Calculated properties

Q: What does LDA give for aluminum antimonide (AlSb)?
A: The G$_{VRH}$ is 30.52 GPa, the E$_{Hill}$ is 77.52 GPa, the elastic stiffness c11 is 84.26 GPa, the elastic stiffness c12 is 42.12 GPa and the elastic stiffness c44 is 39.13 GPa.
When AlSb (F-43m) is measured, the shear modulus is 31.9 GPa, the Young's modulus is 79.4 GPa (zincblende, isotropic polycrystal average), the C11 is 87.7 GPa, the C12 is 43.41 GPa (zinc blende, 300 K) and the C44 is 40.8 GPa (cubic).

Task: estimate the PET-OMAD-S+D3(BJ) (machine-learned potential) result for Cd$_{2}$AsI (P3m1, #156).
Answer: G$_{VRH}$ 8.57 GPa, E$_{Hill}$ 23.59 GPa, elastic stiffness c11 69.82 GPa, elastic stiffness c12 42.07 GPa, elastic stiffness c13 9.73 GPa and elastic stiffness c33 44.51 GPa

Q: What does WC give for marcasite-type ruthenium diarsenide?
A: The G$_{VRH}$ is 113.3 GPa and the E$_{Hill}$ is 277.2 GPa.

Task: estimate the SevenNet-0 (machine-learned potential) result for LiInHf$_{2}$O$_{6}$ (R3, #146).
Answer: G$_{VRH}$ 51.28 GPa, E$_{Hill}$ 132.7 GPa, elastic stiffness c11 214.6 GPa, elastic stiffness c12 97.40 GPa, elastic stiffness c13 59.11 GPa and elastic stiffness c33 139.6 GPa

Q: What does PET-MAD-S 1.6 (machine-learned potential) give for ordered Ta$_{0.25}$Nb$_{0.75}$N (Pmm2, #25) (remark: doubtful: it relaxed to a cell whose proportions differ from the given one's by over 8%)?
A: The G$_{VRH}$ is 116.1 GPa and the E$_{Hill}$ is 305.6 GPa.

Q: What does SevenNet-0 (machine-learned potential) give for Al$_{6}$N$_{5}$As (P3m1, #156) (remark: doubtful: it relaxed to a cell whose proportions differ from the given one's by over 8%)?
A: The G$_{VRH}$ is 63.55 GPa, the E$_{Hill}$ is 167.6 GPa, the elastic stiffness c11 is 245.6 GPa, the elastic stiffness c12 is 102.5 GPa, the elastic stiffness c13 is 101.0 GPa and the elastic stiffness c33 is 284.9 GPa.

Q: What does SevenNet-0 (machine-learned potential) give for Y2GeSiO7 (Cm)?
A: The G$_{VRH}$ is 49.44 GPa, the E$_{Hill}$ is 131.5 GPa, the Poisson's ratio (Voigt–Reuss–Hill average) is 0.330, the isotropic aggregate V$_{P}$ is 6.806 km s⁻¹, the transverse acoustic velocity v$_{T}$ in polycrystalline form is 3.426 km s⁻¹ and the Debye temperature from elastic wave velocities is 474.6 K.

Q: What does PET-MAD-S 1.6 (machine-learned potential) give for SnSi$_{4}$CGe$_{4}$ (Cm, #8)?
A: The G$_{VRH}$ is 54.70 GPa, the E$_{Hill}$ is 135.3 GPa, the Poisson's ratio (Voigt–Reuss–Hill average) is 0.237, the empirical Vickers hardness estimate is 8.259 GPa, the isotropic aggregate V$_{P}$ is 5.951 km s⁻¹ and the transverse acoustic velocity v$_{T}$ in polycrystalline form is 3.494 km s⁻¹.

Task: estimate the SevenNet-l3i5 (machine-learned potential) result for Zr$_{3}$C (P6$_{3}$22, #182).
Answer: G$_{VRH}$ 37.37 GPa, E$_{Hill}$ 98.04 GPa, elastic stiffness c11 134.4 GPa, elastic stiffness c12 56.61 GPa, elastic stiffness c13 65.24 GPa and elastic stiffness c33 139.0 GPa

Q: What does rigid-ion Morse (force field) give for cubic barium zirconate (starting from the Pm-3m structure)?
A: The G$_{VRH}$ is 104.3 GPa, the E$_{Hill}$ is 262.3 GPa, the elastic stiffness c11 is 375.9 GPa, the elastic stiffness c12 is 82.81 GPa, the elastic stiffness c44 is 82.80 GPa and the Poisson's ratio (Voigt–Reuss–Hill average) is 0.258.
In experiments on it, the shear modulus is 103 GPa (cubic perovskite), the Young's modulus is 240.5 GPa (polycrystal, 96% dense, 298 K) and the Poisson's ratio is 0.237 (polycrystal, 96% dense, 298 K).

Q: What does PET-OMat-S (machine-learned potential) give for IrAgCu$_{2}$ (Pmm2, #25)?
A: The G$_{VRH}$ is 50.30 GPa, the E$_{Hill}$ is 135.8 GPa, the Poisson's ratio (Voigt–Reuss–Hill average) is 0.350, the isotropic aggregate V$_{P}$ is 4.180 km s⁻¹, the transverse acoustic velocity v$_{T}$ in polycrystalline form is 2.009 km s⁻¹ and the Debye temperature from elastic wave velocities is 277.5 K.

Q: What does SevenNet-0 (machine-learned potential) give for Pd2NiZn (Pmm2)?
A: The G$_{VRH}$ is 39.38 GPa, the E$_{Hill}$ is 109.4 GPa, the Poisson's ratio (Voigt–Reuss–Hill average) is 0.389, the isotropic aggregate V$_{P}$ is 4.665 km s⁻¹, the transverse acoustic velocity v$_{T}$ in polycrystalline form is 1.986 km s⁻¹ and the Debye temperature from elastic wave velocities is 277.2 K.